Computed values

IrPdSi2 (space group Pmn21) was studied in r2SCAN, where its N(E) within ~0.2 eV of E_F equals 0.156 states/eV per atom.
Within PBE, a sheet of AlBAs2 (on the lattice of AlBP2) is found to have a calculated E_gap of 1.4 eV.
ordered Hf₀.₅Ti₀.₅S₂ (space group P2/m, No. 10) was studied in SevenNet-0+D3(BJ) (machine-learned potential), where its lowest zone-centre optic mode frequency (negative when imaginary) equals 82.89 cm^-1.
Within LDA, Hf₃V₂N₅ (space group Immm, No. 71) (remark: doubtful) is found to have a magnetic moment of 0.0 Bohr magnetons per atom.
Within PBEsol, CdHgCa₂S₄ (space group P3m1, No. 156) is found to have a hole effective mass (harmonic mean over directions) of 0.326 m_0.
RuWMo₂ (space group Fm-3m, No. 225) was studied in PBE, where its V/N equals 16 A^3/atom.
Within PBE, Y₂ScAlN₄ (space group I4/mmm, No. 139) (remark: doubtful) is found to have an average electron effective mass of 0.25 m_0.
Within r2SCAN, ordered TiGe₀.₅Si₁.₅ (space group P2/c, No. 13) (+3% biaxial strain in the (001) plane, other dimensions held) is found to have a N(E) within ~0.4 eV of E_F of 0.351 states/eV per atom, an E_strain of 23.47 meV atom⁻¹ and a ⟨σ_∥⟩ (tension positive) of 8.096 GPa.
In₃ScO₆ (space group R3, No. 146) (-1.5% biaxial strain in the (0001) plane) was studied in PBE, where its E_strain equals 5.630 meV atom⁻¹ and its ⟨σ_∥⟩ (tension positive) equals -4.607 GPa.
Within PBE, BeZnSeTe (space group P3m1, No. 156) is found to have a V/N of 23 A^3/atom.
SbInNi₂O₆ (space group R3, No. 146) (+3% biaxial strain in the (0001) plane) was studied in PBE+D2, where its magnetic moment equals 0.0 Bohr magnetons per atom.
Within GFN1-xTB (tight binding), ordered Sn₀.₅Si₀.₅ (space group Pmma, No. 51) (-1% biaxial strain in the (010) plane) is found to have an E_strain of 1.625 meV atom⁻¹ and a ⟨σ_∥⟩ (tension positive) of -0.965 GPa.
SnCdO₂ (space group Cm, No. 8) (Cm order with 100% unlike pairs) was studied in PBE, where its V/N equals 19 A^3/atom.
Within PET-OMAD-S (machine-learned potential), SnCu (space group P4/mmm, No. 123) is found to have a V/N of 18 A^3/atom. Measurements on SnCu (P63/mmc) find a volume of 19.33 Å³/atom (diffraction).
Within r2SCAN, TaTi₃Zn₂Si₂ (space group Cmcm, No. 63) (remark: doubtful: it includes the strain energy of another functional's geometry) is found to have an energy relative to the ordered Fmm2 structure of -18.84 meV atom⁻¹.
Within r2SCAN+rVV10, Ge2Ga2Te5 (space group P-3m1) is found to have a ΔH_f of -0.1 eV/atom.